{"formula": "rhombohedral Pt6SnPb5", "sg": "R32", "case": "(0001) biaxial strain, ε = -2.25%", "xc": "r2SCAN", "average volume per atom [Å³ per atom]": 21.3}
{"formula": "TiAl3-type Pd3In", "xc": "AM05", "average volume per atom [Å³ per atom]": 15.6}
{"formula": "trigonal TaMo3S4Se2Te2", "sg": "P3m1", "xc": "r²SCAN+D3(BJ)", "average volume per atom [Å³ per atom]": 20.5}
{"formula": "beta-RbCuC2", "xc": "SG4", "average volume per atom [Å³ per atom]": 24.8, "measured": "volume = 24.47 Å³/atom (diffraction)"}
{"formula": "monoclinic Y2La2ON3", "sg": "Pm", "xc": "BEEF-vdW", "average volume per atom [Å³ per atom]": 16.4}
{"formula": "Sc3CoIn2", "sg": "P4/mmm", "xc": "PBEsol", "average volume per atom [Å³ per atom]": 19.3}
{"formula": "orthorhombic Ti2TaAl5", "sg": "Pmm2", "xc": "MS-B86bl", "average volume per atom [Å³ per atom]": 16.1}
{"formula": "hexagonal Rb3CO3F", "sg": "P6_3/m", "xc": "r2SCAN", "average volume per atom [Å³ per atom]": 18.5, "measured": "Rb3CO3F (R-3c): volume = 18.92 Å³/atom (diffraction)"}
{"formula": "trigonal Cs3ClBr2", "sg": "P-3m1", "xc": "r2SCAN", "average volume per atom [Å³ per atom]": 46.9}
{"formula": "tetragonal VRuCo2", "sg": "P4/mmm", "xc": "PET-OMat-S (machine-learned potential)", "average volume per atom [Å³ per atom]": 11.8}
{"formula": "rhombohedral RhAlF6", "sg": "R-3", "xc": "PBEsol", "average volume per atom [Å³ per atom]": 11.2}
{"formula": "AlRh", "sg": "I41/amd", "xc": "r2SCAN", "average volume per atom [Å³ per atom]": 13.7}
{"formula": "orthorhombic MnPd5", "sg": "Cmmm", "xc": "LDA", "average volume per atom [Å³ per atom]": 13.9}
{"formula": "niobium gallium carbide MAX phase", "xc": "r²SCAN+D3(BJ)-ATM+SOC", "average volume per atom [Å³ per atom]": 14.3}
{"formula": "rhombohedral Nb2W3", "sg": "R-3m", "xc": "r²SCAN+SOC", "average volume per atom [Å³ per atom]": 16.6}
{"formula": "tetragonal InGa2N3", "sg": "I-4m2", "xc": "r2SCAN", "average volume per atom [Å³ per atom]": 12.7}